DFT results

purple gold (AuAl₂), (111) plane strained biaxially by -1% by r2SCAN-L => V/N 18 Å3/atom [experimental value: unstrained AuAl2 (Fm-3m): volume = 18.00 Å³/atom (diffraction)]
TiNi2 [Fd-3m] by LDA => V/N 12 Å3/atom
Rb4KH5 [R-3m] by r2SCAN => V/N 26 Å3/atom
alpha-Sn [Fd-3m], +0.5% biaxial strain in the (110) plane by PBEsol => V/N 35 Å3/atom [experimental value: unstrained Sn (Fd-3m): volume = 34.19 Å³/atom (diffraction)]
KInC₂O₆ [R3̄, No. 148], (0001) plane strained biaxially by -0.8% by HSE06 => V/N 13 Å3/atom
Ca2HgF6 [Immm], +2.4% biaxial strain in the (001) plane by LDA => V/N 13 Å3/atom
MoPd₆Al [P4/mmm, No. 123] by HISS (remark: doubtful) => V/N 15 Å3/atom
Al2NP [Pmn21], at 3 GPa by PBEsol => V/N 14 Å3/atom
Ag₄Zn₂InGa [Cmmm, No. 65], uniaxial [001] strain of -0.75% by HSE06 => V/N 17 Å3/atom
NbRu2Al [Fm-3m], +1% biaxial strain in the (001) plane by rev-vdW-DF2 => V/N 15 Å3/atom [experimental value: unstrained NbRu2Al (Fm-3m): volume = 14.43 Å³/atom (diffraction)]
NbCoAg [P6₃/mmc, No. 194] by HSE06 (remark: doubtful) => V/N 16 Å3/atom
RbKSb₂S₄ [C2, No. 5] by r2SCANh+SOC => V/N 31 Å3/atom
Co₂SbAsS₂ [P2₁, No. 4], uniaxial [001] strain of +1% by r2SCAN+rVV10 => V/N 15 Å3/atom
Pb7Sn3 [C2/m], +2% biaxial strain in the (001) plane by PET-OMAD-S (machine-learned potential) => V/N 29 Å3/atom
NaLiCuPS₄ [I4̄, No. 82], (001) plane strained biaxially by -1.6% by r2SCAN+D3(BJ) => V/N 19 Å3/atom
Al₄PAs₃ [R3m, No. 160], under 4 GPa by PBEsol => V/N 21 Å3/atom
K2BaTa2O7 [I4/mmm], at 16 GPa by HSE06 => V/N 13 Å3/atom
WPt₂Ni [I4/mmm, No. 139] by EAM (force field) => V/N 15 Å3/atom
CoTeO [P4/nmm] by r2SCAN (remark: doubtful) => V/N 18 Å3/atom
Hf₂ZrTe₅Se [Cm, No. 8] by BEEF-vdW => V/N 32 Å3/atom
CuInSn [R-3m] by HSE06 => V/N 22 Å3/atom
AuRhO₂ [P6₃/mmc, No. 194] by HSE12s => V/N 12 Å3/atom
Sn2CuIn [P4/mmm] by SCAN => V/N 22 Å3/atom
L1₁-ordered PtCu, under 9 GPa by LDA => V/N 13 Å3/atom
NiAlGe [F-43m], at 16 GPa by AM05 => V/N 13 Å3/atom
YTiC [P4/nmm, No. 129] by PBEsol => V/N 17 Å3/atom
Ba₃SnO₄ [I4/mmm, No. 139] by AM05 => V/N 19 Å3/atom
RuIr₂Zn₆Pd₃ [Cmmm, No. 65] by HSE06 => V/N 14 Å3/atom
La₂RuCuC [P4/mmm, No. 123] by HISS => V/N 22 Å3/atom
Hg₃Zn₃SeTe₅ [P3m1, No. 156], under 1.5 GPa by MACE-MPA-0 (machine-learned potential) => V/N 31 Å3/atom
W4Rh [I4/m] by r2SCAN+SOC => V/N 16 Å3/atom
PdSnTe [F4̄3m, No. 216] by SevenNet-l3i5 (machine-learned potential) => V/N 25 Å3/atom